Formula	Symmetry	Method	Result	observed
vacancy-ordered double perovskite Rb2TiCl6	Fm-3m	r2SCAN+rVV10	computed E_g 2.41 eV	-
Heusler Co2MnSi	Fm-3m	r²SCAN	ΔH_f -0.49 eV/atom	formation enthalpy -169 kJ/mol (at 298 K, by direct synthesis calorimetry)
HfCs₂Cl₆	Fm3̄m	r2SCAN+rVV10	cell volume per atom 30.3 A^3/atom	-
AgGa2Te3I	Cm	HSE06	computed direct band gap 1.33 eV	-
Zn2SnS4	I-42m	r²SCAN	magnetic moment per atom 0.00 μB per atom	-
BiLiSe₂	R3̄m	r²SCAN	computed E_g 1.39 eV	-
vacancy-ordered double perovskite TiRb₂Br₆	-	an optimally tuned hybrid (PBE-based, with a spin-orbit correction)	offset of the lowest direct gap above the band gap, calculated with the optimally tuned hybrid 0.03 eV	-
beta-BiKSe₂	-	r2SCAN+rVV10	calculated density 5.62 g/cc; formation energy ΔE_cp relative to the most competing phases -66 meV per atom; atomization energy per atom 3.15 eV/atom	-
Sn₂Cu₂Ca	I4/mmm	r²SCAN	cell volume per atom 21.4 A^3/atom	-
Zn2GeS4	I-42m	r²SCAN	r2SCAN electronic dielectric constant 5.45	-
LaRh5Si2	Immm	GGA-PBEsol	B_0 187 GPa	-
chalcopyrite AgGaS2	I-42d	r2SCAN+rVV10	calculated density 4.73 g/cc; formation energy ΔE_cp relative to the most competing phases -61 meV per atom; atomization energy per atom 3.71 eV/atom	density 4.72 g/cm³ (chalcopyrite, X-ray)